formula & space group & case & method & remark & magnetic moment per atom [μ_B/atom] & observed \\
\hline
RuVF₆ & #148 & - & PBEsol & - & 0.12 & - \\
Ag₂Ti₂ScIn & #107 & - & optB88-vdW & - & 0.26 & - \\
CoFeVSi & #216 & constrained to the VFeCoGa lattice & TASK & doubtful & 0.49 & CoFeVSi (alloy, Fm-3m): saturation moment per atom 0.525 μB (film, 10 K, saturation magnetisation) \\
ZnMn₂Sc₃ & #123 & - & HSE06 & - & 1.23 & - \\
Ga₄Mn & #58 & - & WC & not the ground state & 0.64 & - \\
Heusler InPd₂Mn & - & (001) biaxial strain, ε = +1.5% & PBEsol & - & 1.05 & - \\
Co₃Cr₂VTa₆ & #71 & - & optB86b-vdW & - & 0.20 & - \\
VZrP & #189 & - & PBEsol & - & 0.32 & - \\
Co₄NiCu & #216 & - & PBEsol+SOC & - & 1.25 & - \\
V₂CuO₆ & #2 & uniaxial strain ∥ [001]: +1%, transverse dimensions constant & SCAN+rVV10 & - & 0.11 & - \\
NiSiO3 & R-3 & -2.25% uniaxial strain along [0001], other dimensions held & TASK & - & 0.40 & - \\
Mn₂CaP₂ & #164 & - & HSEsol & doubtful: it relaxed to a cell whose proportions differ from the given one's by over 8% & 2.00 & - \\
Y6Co4NiPd & I4/mmm & - & HISS & - & 0.21 & - \\
NiGaO3 & P63/mmc & +1% biaxial strain in the (11-20) plane & r2SCAN & - & 0.20 & - \\
RhBaSiO₆ & #149 & - & LDA+U & - & 0.11 & - \\
ordered Mo₀.₅W₀.₅F₅ & #2 & - & BEEF-vdW & - & 0.17 & - \\
AuPtRuV & #47 & (100) biaxial strain, ε = -3% & PBEsol+SOC & - & 0.12 & - \\
MnVSi₂ & #216 & - & rSCAN & doubtful & 0.19 & - \\
MnGa2O4 & I-4 & - & EV93 & - & 0.71 & - \\
Mn₃Mg₃Se₄Te₂ & #156 & (0001) biaxial strain, ε = +2% & LDA & not the ground state & 1.25 & - \\
InNi₃ & #194 & (112̄0) biaxial strain, ε = +4.5% & vdW-DF & - & 0.00 & - \\
CdPt₄Co & #123 & - & r2SCAN & - & 0.48 & - \\
CrSc₂S₄ & #12 & - & HSE06 & - & 0.57 & - \\
VAuGa & P-62m & on the lattice of VIrGa & LDA & - & 0.00 & - \\
MnAlO3 & R-3 & - & r2SCAN & not the ground state & 0.80 & - \\
AgNiCo & #44 & constrained to the CoNiCu lattice & HSE06 & - & 0.96 & - \\
VMgO₃ & #63 & (100) biaxial strain, ε = +1.6% & LDA & - & 0.20 & - \\
FeAl & Pm-3m & - & HSE06 & doubtful: the run may have ended in a false, metastable or unconverged electronic or spin state & 0.39 & - \\
Au₅Cr & #10 & - & r2SCAN & not the ground state & 0.73 & - \\
CoTi & P4/mmm & on the lattice of CoMn & LDA & doubtful & 0.05 & - \\
In₂Au₃Ti & #123 & - & HSE06 & - & 0.16 & - \\
FeRhNi & I4mm & - & LDA & - & 1.05 & - \\